Computed values

InGa5Al2As8 in C2 was studied in DD-PBE0, where its calculated electronic band gap equals 1.13 eV.

The (100) face of tetragonal Fr₂TaOCl₅ in I4mm, no. 107 (3.5 Å thick film) was studied in DFT-HSE06, where its calculated electronic band gap equals 4.21 eV.

The (010) face of orthorhombic GdF₃ in Pnma, no. 62 (10.4 Å thick film) was studied in HSEsol, where its calculated electronic band gap equals 8.98 eV. When GdF3 (Pnma) is measured, the band gap is 11.0 eV (film).

Within r2SCAN+D3(BJ)-ATM, triclinic InGa₃PAs₃ in P1, no. 1 is found to have a calculated electronic band gap of 0.72 eV.

Within DFT-HSE06, tetragonal Hf₂Au₃ in P4/nmm, no. 129 is found to have a calculated electronic band gap of 0.00 eV.

Within HSEsol, triclinic CuClI in P1̄, no. 2 (remark: doubtful: the run may have ended in a false, metastable or unconverged electronic or spin state) is found to have a calculated electronic band gap of 0.00 eV.

Within r2SCAN+SOC, the (110) surface of Ta2Se3 in P21/m (5.9 Å film) is found to have a calculated electronic band gap of 0.17 eV.

The (10-10) surface of Nb4W3Mo2 in P-3m1 (7.8 Å film) was studied in DFT-r2SCAN, where its calculated electronic band gap equals 0.00 eV.

The (010) face of monoclinic Cs₂SrZn₂Se₄ in C2/m, no. 12 (4.2 Å thick film) was studied in DFT-PBEsol, where its calculated electronic band gap equals 1.89 eV.

Within DFT-PBEsol, cubic UGe₃ in Pm3̄m, no. 221 is found to have a calculated electronic band gap of 0.00 eV. When it is measured, the band gap is 0 eV (a metal, no gap).

The (010) face of orthorhombic Sc₇Co₂Se₂ in Imm2, no. 44 (13.8 Å thick film) was studied in DFT-HSE06, where its calculated electronic band gap equals 0.00 eV.

The (110) surface of Mg2ZrRh in P4mm (4.6 Å film) was studied in DFT-HSE06, where its calculated electronic band gap equals 0.00 eV.